First-principles data

[r2SCAN] Ca2CuF8 [C2/m], +2% biaxial strain in the (010) plane: lattice parameter a = 9.670 Å, b lattice parameter = 7.123 Å, lattice parameter c = 4.528 Å, mass density = 3.353 g/cc, ⟨d_NN⟩ = 1.988 Å, smallest first-neighbour distance of calcium = 2.261 Å
[r2SCAN] LiVSe2 [R3m], (0001)-plane biaxial strain: -0.75%: mean atomic volume = 16.8 Å3/atom
[PET-OMat-S (machine-learned potential)] β-tungsten oxide (W10O29), applied [001]–[010] shear of +2.4% (remark: doubtful: the cell isn't fully relaxed): ΔE vs. the undeformed cell = 1.682 meV atom⁻¹, stress in shear = 1.545 GPa
[r2SCAN] Cd4Hg3S6Se [R3m]: electron effective mass m* = 0.06 mₑ
[WC] CsPbSiO3F [P-6m2]: mean atomic volume = 19.8 Å3/atom
[PBEsol] HfNi4Hg [F-43m]: Poisson's ratio ν_H in the Hill approximation = 0.311, longitudinal wave velocity of the polycrystalline aggregate = 4.883 km/s, S-wave velocity of the polycrystalline material = 2.556 km/s, Debye temperature from elastic constants = 361.8 K
[TPSSh] Li4HF3 [Pm-3m]: calculated lowest direct bandgap = 8.336 eV
[PBEsol] HfTa3Nb4 [P4/mmm]: mean atomic volume = 17.9 Å3/atom
[BEEF-vdW] C3H12GaN [R3m], under an applied pressure of 8 GPa: mean atomic volume = 7.2 Å3/atom; vs experiment: C3H12GaN (R3m) at ambient pressure: volume 9.78 Å³/atom (150 K, diffraction)
[r2SCAN+SOC] kotulskite (PdTe) [P63/mmc], applied [1-100]–[0001] shear of +0.75%: DOS within ~0.2 eV of E_F = 0.492 states/eV per atom, average Fermi velocity = 5.515 10⁵ m/s, ΔE vs. the undeformed cell = 0.053 meV atom⁻¹, stress in shear = 0.128 GPa
[r2SCAN] URhSn [P-62m]: magnetization M = 0.78 Bohr magnetons per atom
[MACE-MPA-0 (machine-learned potential)] Ag2PtCu4Al3 [P3m1]: mean atomic volume = 16.3 Å3/atom